DFT results

SrRh2Cu3 (P6/mmm) was studied in r2SCAN, where its magnetic moment equals 0.00 μB per atom.

Hf2F (R-3m) was studied in r2SCAN+rVV10, where its formation energy equals -1.59 eV per atom.

Ruddlesden-Popper strontium orthotitanate was studied in HSE06, where its magnetic moment equals 0.00 μB per atom.

Within r2SCAN, lithium metaarsenate (C2/c, No. 15) is found to have a magnetic moment of 0.00 μB per atom.

Cs₂La₂CoS₅ (R3m, No. 160) was studied in r2SCAN+rVV10, where its calculated band gap equals 1.10 eV.

Tl₂Mn₅Se₆ (F222, No. 22) was studied in r2SCAN, where its density equals 5.40 g/cm³, its energy above competing phases equals 29 meV/atom and its cohesive energy equals 3.54 eV/atom.

ordered KMg₀.₅Cd₀.₅Br₃ (Pmn2₁, No. 31) was studied in r2SCAN, where its volume equals 29.6 Å³ per atom.

Within r2SCAN, Ag₂In₂GeSe₆ (Cc, No. 9) is found to have an electronic permittivity by r2SCAN of 7.61.

Within r2SCAN+rVV10, Cu2IO6 (C2/m) (remark: the magnetic order is undecided) is found to have a largest atomic moment of 0.85 μB, a magnetisation of 0.33 T, a size of the spin polarisation at Fermi level of 100 % and a lead of parallel spins over the best other order of 5 meV per magnetic atom.

Within r2SCAN+U, Mg₆CdV₂O₁₂ (I4₁/amd, No. 141) is found to have a density of 3.96 g/cm³ and an energy above competing phases of 79 meV/atom.

Li₄MnO₃ (Cm, No. 8) was studied in r2SCAN, where its magnetic moment equals 0.00 μB per atom.

cobalt chloride (I4̄2d, No. 122) was studied in r2SCAN+rVV10, where its density equals 3.04 g/cm³, its energy above competing phases equals 51 meV/atom and its cohesive energy equals 3.56 eV/atom. In experiments on CoCl2 (R-3m), the cohesive energy is 3.47 eV per atom. In experiments on CoCl2 (hexagonal, R-3m), the density is 3.356 g/cm³ (298 K).

Within PBE, selenium (I4₁/acd, No. 142) is found to have a density of 2.58 g/cm³, an energy above competing phases of 47 meV/atom and a cohesive energy of 2.58 eV/atom. Experiment gives Se (P3121) a cohesive energy of 227.1 kJ/mol (atomisation enthalpy at 298 K). Experiment gives Se (phase not stated) a density of 4.82 g/cm³ (one of two values).

Within PBE, NaZr₄S₈ (F4̄3m, No. 216) is found to have a calculated band gap of 0.00 eV.

Gd₁₅YO₂₀Se₄ (Pm, No. 6) was studied in r2SCAN, where its formation energy equals -3.51 eV per atom.

Within r2SCAN+rVV10, Tl₃PaSe₄ (P2/c, No. 13) is found to have a formation energy of -0.96 eV per atom.

Ca₄La₂Au₂Cd (Immm, No. 71) was studied in r2SCAN, where its magnetic moment equals 0.00 μB per atom.

Within r2SCAN, TlFe₃Te₃ (P2₁/m, No. 11) is found to have a formation energy of -0.13 eV per atom.

magnesium chloride fluoride (P4/nmm, No. 129) was studied in rev-vdW-DF2, where its magnetic moment equals 0.00 μB per atom.

Within r2SCAN+U, Mg₂MnO₄ (Cmmm, No. 65) is found to have a density of 3.86 g/cm³. Experimentally, Mg2MnO4 (Fd-3m) has a density of 3630 kg/m³.

Within r2SCAN, ordered BSe₀.₂S₀.₈ (C2/m, No. 12) is found to have a magnetic moment of 0.00 μB per atom.

Sr₂PdO₃ (Immm, No. 71) was studied in r2SCAN+rVV10, where its formation energy equals -2.34 eV per atom.

Within r2SCAN0, high-pressure hexagonal lithium carbonate is found to have a calculated least direct gap of 7.65 eV, a density of 2.59 g/cm³ and an energy above competing phases of 49 meV/atom. Experimentally, Li2CO3 (C2/c) has an optical gap of 7.5 eV (roughly, between 7.1 and 7.6 eV by the onset's assumed shape, at 295 K, by reflection electron energy loss spectroscopy). Experimentally, Li2CO3 (monoclinic, C2/c) has a density of 2.11 g/cm³.

lead manganese tungstate (R3̄, No. 148) was studied in r2SCAN+U, where its lesser of the donor's d share of the valence edge and the acceptor's d share of the conduction edge equals 53 %.

V2CoB5 (Cmcm) was studied in PBE, where its density equals 5.70 g/cm³, its energy above competing phases equals -1 meV/atom, its cohesive energy equals 6.55 eV/atom and its states at Fermi level equals 0.41 per eV per atom.

Within r2SCAN, Ba₂TaN₃ (Cmc2₁, No. 36) is found to have a density of 6.52 g/cm³, an energy above competing phases of 35 meV/atom and a cohesive energy of 5.69 eV/atom.

Within PBE, Mn₂O₃(TeO₃) (P31m, No. 157) is found to have a density of 5.34 g/cm³, an energy above competing phases of 22 meV/atom and a cohesive energy of 4.65 eV/atom. In the lab, Mn2O3(TeO3) (trirutile, P42/mnm) shows a density of 5.72 g/cm³ (powder, X-ray density).

Tl2BaTe2 (R-3m) was studied in a fit to the RPA's screening (on r2SCAN's bands), where its inverse range of the screening equals 1.12 Å⁻¹.

WReB (Fmmm, No. 69) was studied in r2SCAN, where its density equals 17.78 g/cm³, its cohesive energy equals 7.48 eV/atom and its states at Fermi level equals 0.555 per eV per atom.

CsFeO₂ (I4̄2d, No. 122) (transition: Néel) was studied in r2SCAN+U fit to orders, mean field, where its mean-field Néel temperature by the fit to orders equals 1358 K.

Within r2SCAN, MgMnAs (P6̄2m, No. 189) is found to have a density of 5.03 g/cm³, a cohesive energy of 3.04 eV/atom and a states at Fermi level of 0.436 per eV per atom.

Within r2SCAN+rVV10, Rb2MnF4 (I4/mmm) is found to have a volume of 17.3 Å³ per atom.